First-principles data

HfNiSi (Pnma) / DFT (r2SCAN) / V/N: 14.4 Å3/atom
CdAg2SiTe4 (I-42m, no. 121) / r2SCAN+rVV10 / V/N: 31.0 Å3/atom
YNiSn (P-62m) / DFT (r2SCAN) / V/N: 19.9 Å3/atom; vs experimental value: YNiSn (Pnma): volume 20.30 Å³/atom (diffraction)
TiCaAs2 (R-3m, no. 166) / DFT (r2SCAN) / V/N: 21.2 Å3/atom
Fe5Co6Ge (Immm) / DFT (r2SCAN) / V/N: 11.5 Å3/atom
Cd3SiO5 (P4/nmm, no. 129) / DFT (r2SCAN) / V/N: 12.9 Å3/atom
Sr5Mn5O13 (P4/m) / hybrid DFT (HSE06) / V/N: 12.2 Å3/atom; vs experimental value: volume 12.29 Å³/atom (293 K, diffraction)
Pt2MgGe (Cmcm, no. 63) / r2SCAN+rVV10 / V/N: 15.9 Å3/atom